Computed values

When FePtPd2 (Fm-3m) (external pressure of 6 GPa) is calculated with DFT-PBE, the density of states within about 0.2 eV of the Fermi level is 0.754 states/eV per atom, the mean Fermi velocity is 3.103 10⁵ m/s, the spin polarisation near the Fermi level is -23.29 % and the largest spin moment on one atom is 3.320 μB. We ran r2SCAN+rVV10 on SnSe (P63/mmc) and found that its density of states within about 0.2 eV of the Fermi level is 0.170 states/eV per atom, its mean Fermi velocity is 6.445 10⁵ m/s, its shear modulus (Hill average) is 24.24 GPa, its Young's modulus (Hill average) is 62.93 GPa, its energy relative to the Pnma structure is 106.1 meV/atom and its Poisson's ratio (Hill average) is 0.298. Experimentally, SnSe (Pnma) has a Young's modulus of 26.4 GPa (ultrasonic pulse echo) and a Poisson's ratio of 0.37 (ultrasonic pulse echo). Experimentally, SnSe (α, Pnma) has a shear modulus of 16 GPa. When TaSbS5 (Pm) (at 12 GPa) is calculated with DFT (LDA), the density of states within about 0.2 eV of the Fermi level is 0.259 states/eV per atom. When HfTi4C2N3 (R3m) (+0.5% biaxial strain in the (0001) plane) is calculated with vdW-DF2, the density of states within about 0.2 eV of the Fermi level is 0.306 states/eV per atom. When FePtSi4 (R-3m) is calculated with DFT-r2SCAN, the density of states within about 0.2 eV of the Fermi level is 0.347 states/eV per atom. When LaVO3 (R-3c) (+3% shear strain between [11-20] and [1-100]) is calculated with DFT-PBEsol, the density of states within about 0.2 eV of the Fermi level is 0.527 states/eV per atom, the spin polarisation near the Fermi level is 91.99 %, the largest spin moment on one atom is 1.714 μB, the energy relative to the unstrained cell is 1.833 meV/atom and the shear stress is 1.953 GPa. Measurements on unstrained LaVO3 (distorted perovskite, Pnma) find an ordered moment of 1.3 μB (for V, neutron scattering). We ran DFT (LDA) on Pt2PdNiSi4 (Pm) and found that its density of states within about 0.2 eV of the Fermi level is 0.264 states/eV per atom. We ran DFT-PBE on CoN (F-43m) (-2.4% uniaxial strain along [111]) and found that its density of states within about 0.2 eV of the Fermi level is 0.737 states/eV per atom, its mean Fermi velocity is 4.868 10⁵ m/s, its energy relative to the unstrained cell is 2.929 meV/atom and its uniaxial stress, positive in tension is -4.263 GPa. When W2Mo2Ru3Rh (Pm) (uniaxial strain ε = -1.2% along [100]) is calculated with DFT-PBEsol, the density of states within about 0.2 eV of the Fermi level is 0.796 states/eV per atom, the energy relative to the unstrained cell is 2.406 meV/atom and the uniaxial stress, positive in tension is -4.225 GPa. We ran revPBE on Ni2AuAg (P2/m) and found that its density of states within about 0.2 eV of the Fermi level is 1.231 states/eV per atom, its mean Fermi velocity is 2.566 10⁵ m/s, its spin polarisation near the Fermi level is -68.72 % and its largest spin moment on one atom is 0.515 μB. We ran RPBE on HfWN2 (P-6m2) (+3.38% shear, axes [0001] and [11-20]) and found that its density of states within about 0.2 eV of the Fermi level is 0.321 states/eV per atom and its mean Fermi velocity is 2.724 10⁵ m/s. When Ga (I-43d) (+1% biaxial strain in the (111) plane, other dimensions held) is calculated with DFT-PBE, the density of states within about 0.2 eV of the Fermi level is 0.436 states/eV per atom, the energy relative to the unstrained cell is 1.117 meV/atom and the mean in-plane stress, positive in tension is 0.926 GPa. We ran DFT-PBE on ZrCuPb (P63/mmc) (+2.4% biaxial strain parallel to (0001), zero out-of-plane strain) and found that its density of states within about 0.2 eV of the Fermi level is 0.425 states/eV per atom, its energy relative to the unstrained cell is 15.03 meV/atom and its mean in-plane stress, positive in tension is 5.014 GPa. When FeNiO2 (P4/mmm) is calculated with DFT-PBE, the density of states within about 0.2 eV of the Fermi level is 0.934 states/eV per atom, the mean Fermi velocity is 1.299 10⁵ m/s, the spin polarisation near the Fermi level is -93.81 % and the largest spin moment on one atom is 3.689 μB. When ordered NiGe0.5Si0.5 (Pmn21) (+2% equibiaxial strain in (010)) is calculated with DFT-PBE, the density of states within about 0.2 eV of the Fermi level is 0.334 states/eV per atom, the energy relative to the unstrained cell is 7.068 meV/atom and the mean in-plane stress, positive in tension is 4.169 GPa. When Cu3Au-type Ni3Mn is calculated with DFT-r2SCAN, the density of states within about 0.2 eV of the Fermi level is 0.480 states/eV per atom, the mean Fermi velocity is 4.208 10⁵ m/s, the spin polarisation near the Fermi level is -34.04 %, the shear modulus (Hill average) is 95.91 GPa, the Young's modulus (Hill average) is 245.6 GPa and the elastic constant C11 is 257.8 GPa. We ran DFT (LDA) on HgBiS2 (P3m1) and found that its density of states within about 0.2 eV of the Fermi level is 0.403 states/eV per atom and its mean Fermi velocity is 4.518 10⁵ m/s. We ran r2SCAN+SOC on TaN (P-62m) and found that its density of states within about 0.2 eV of the Fermi level is 0.087 states/eV per atom. We ran LDA (VWN) on AgPrH2 (P-3m1) (external pressure of 1.5 GPa) and found that its density of states within about 0.2 eV of the Fermi level is 2.633 states/eV per atom, its spin polarisation near the Fermi level is 95.63 % and its largest spin moment on one atom is 1.944 μB. When TiTa2NbC4 (P2/m) (+0.75% biaxial strain in the (001) plane) is calculated with DFT-PBEsol, the density of states within about 0.2 eV of the Fermi level is 0.343 states/eV per atom, the energy relative to the unstrained cell is 2.252 meV/atom and the mean in-plane stress, positive in tension is 4.529 GPa. When MgCu2 (I4/mmm) is calculated with DFT-r2SCAN, the density of states within about 0.2 eV of the Fermi level is 0.300 states/eV per atom and the mean Fermi velocity is 10.99 10⁵ m/s. When TaNb2C3 (Immm) (uniaxial strain ε = -2.25% along [001]) is calculated with rev-vdW-DF2, the density of states within about 0.2 eV of the Fermi level is 0.335 states/eV per atom, the energy relative to the unstrained cell is 8.883 meV/atom and the uniaxial stress, positive in tension is -11.57 GPa. When TaZr2W4Al (P4/mmm) is calculated with SCAN, the density of states within about 0.2 eV of the Fermi level is 0.966 states/eV per atom. When Sr2TiRuO6 (P4/mmm) (in the Sr2HfRuO6 lattice) is calculated with DFT-r2SCAN, the density of states within about 0.2 eV of the Fermi level is 0.183 states/eV per atom, the spin polarisation near the Fermi level is -97.25 % and the largest spin moment on one atom is 1.461 μB. When NiZnInAs (P3m1) is calculated with DFT (LDA), the density of states within about 0.2 eV of the Fermi level is 0.442 states/eV per atom and the mean Fermi velocity is 6.604 10⁵ m/s. When TaC (P3m1) is calculated with TPSS, the density of states within about 0.2 eV of the Fermi level is 0.445 states/eV per atom. When L12 MnPt3 (Pm-3m) (at 6 GPa) is calculated with DFT (LDA), the density of states within about 0.2 eV of the Fermi level is 0.900 states/eV per atom, the mean Fermi velocity is 3.800 10⁵ m/s, the spin polarisation near the Fermi level is 40.56 % and the largest spin moment on one atom is 3.399 μB. In the lab, MnPt3 (Cu3Au type, Pm-3m) at ambient pressure shows an ordered moment of 3.64 μB (for Mn). When ordered Hf0.4Ti0.6N (Immm) (-0.8% equibiaxial strain in (001)) is calculated with DFT-PBEsol, the density of states within about 0.2 eV of the Fermi level is 0.357 states/eV per atom, the energy relative to the unstrained cell is 2.344 meV/atom and the mean in-plane stress, positive in tension is -4.747 GPa. When AuGaSSe (P3m1) (in the AuAlSSe lattice) is calculated with DFT (LDA), the density of states within about 0.2 eV of the Fermi level is 0.213 states/eV per atom and the mean Fermi velocity is 3.040 10⁵ m/s. We ran DFT (LDA) on PdCoSi4 (P4/mmm) and found that its density of states within about 0.2 eV of the Fermi level is 0.217 states/eV per atom. When Sc2ZnSi (P4/mmm) is calculated with PW91+SOC, the density of states within about 0.2 eV of the Fermi level is 0.693 states/eV per atom and the mean Fermi velocity is 2.847 10⁵ m/s. When MoRuGe2 (P21) is calculated with rVV10, the density of states within about 0.2 eV of the Fermi level is 0.668 states/eV per atom.